Calculated properties

PET-OMat-S (machine-learned potential) gives W3Mo2Ni [Amm2] a volume of 15.2 Å³ per atom.
MACE-MPA-0 (machine-learned potential) gives D03 Mg3Pr a volume of 25.4 Å³ per atom. In the lab, Mg3Pr (Fm-3m) shows a volume of 25.48 Å³/atom (diffraction).
SevenNet-0 (machine-learned potential) gives MgVN2 [R-3m] a volume of 9.7 Å³ per atom.
r²SCAN predicts that KMnCl3 [P4/mbm] (remark: not the ground state) has a volume of 24.8 Å³ per atom.
r²SCAN gives BaSr2Nb2O8 [R3m] a volume of 16.4 Å³ per atom.
GGA-PBEsol gives TaAlCoCu3 [R3m] a volume of 12.7 Å³ per atom.
PET-OMat-S (machine-learned potential) gives BaPd2Ga [P63/mmc] a volume of 24.4 Å³ per atom.
r²SCAN gives ordered In1.5Ga0.5AlN2P [C2] a volume of 16.0 Å³ per atom.
GGA-PBEsol predicts that LaYCu2Hf4N8 [Amm2] has a volume of 12.1 Å³ per atom.
LDA predicts that ordered Hg0.5Zn0.5Se0.5Te0.5 [Pmn21] has a volume of 27.3 Å³ per atom.
GGA-PBEsol predicts that HfZr4C4 [I4/m] has a volume of 14.1 Å³ per atom.
rVV10 predicts that GaSF [P3m1] has a volume of 19.7 Å³ per atom.
PET-OMAD-S (machine-learned potential) predicts that Sr2CaAu [Pnma] has a volume of 36.4 Å³ per atom.
TPSS predicts that LaYbH2O4 [Pm] has a volume of 11.9 Å³ per atom.
TM predicts that gamma′-Fe3NiN has a volume of 10.5 Å³ per atom.
GGA-PBEsol gives ordered Ta0.5Nb0.5Zn [P4mm] a volume of 16.3 Å³ per atom.